[BLYP] HfTaNbVO8 (Cmm2): highest spin magnetic moment among all atomic sites = 2.241 μB
[PBE+D3(BJ)] antimony trisulfide (Sb2S3), isolated sheet: ionization energy = 5.95 eV
[CHGNet 0.3.0 (machine-learned potential)] tetrataenite (NiFe): lowest ω_opt(Γ) (< 0 if imaginary) = 129.2 1/cm
[GGA-PBEsol] tetragonal CdSnO2 (cadmium tin oxide) (P4mm): volume = 16.9 A^3/atom
[GGA-PBE] rhombohedral Ir4GeSi3 (R3) (remark: doubtful): DOS within ~0.2 eV of E_F = 0.098 states/eV per atom
[GGA-PBEsol] trigonal Ba2SrO3 (barium strontium oxide) (P-3m1), at 2 GPa: volume = 19.1 A^3/atom
[rigid-ion Morse (force field)] orthorhombic magnesium metastannate (MgSnO3) (Pnma): volume = 11.1 A^3/atom
[SevenNet-0 (machine-learned potential)] GaAlP2 (P-4m2), -1.5% uniaxial strain along [100]: energy difference ΔE with respect to the unstrained lattice = 1.204 meV atom⁻¹, uniaxial normal stress (compression negative) = -1.224 GPa
[r²SCAN] monoclinic Ca2Br3Cl (Pm), +1.2% uniaxial strain along [001]: a-axis length = 6.463 angstrom, unit cell dimension b = 4.286 angstrom, lattice constant c = 6.908 angstrom, mass density = 3.085 g/cm3, nearest-neighbor distance averaged over all atoms = 2.830 angstrom, shortest Cl nearest-neighbour distance = 2.764 angstrom
[GGA-PBEsol] hexagonal Au2AgGe (gold silver germanide) (P-6m2) (remark: doubtful): volume = 19.3 A^3/atom
[GGA-PBEsol] orthorhombic SbBiO4 (Cmcm): volume = 14.5 A^3/atom [experiment: SbBiO4 (C2/c): volume = 12.86 Å³/atom (293 K, diffraction)]
[AM05] orthorhombic Pt2GeSi (Pmn2_1), +1.5% biaxial strain in the (010) plane: DOS within ~0.2 eV of E_F = 0.257 states/eV per atom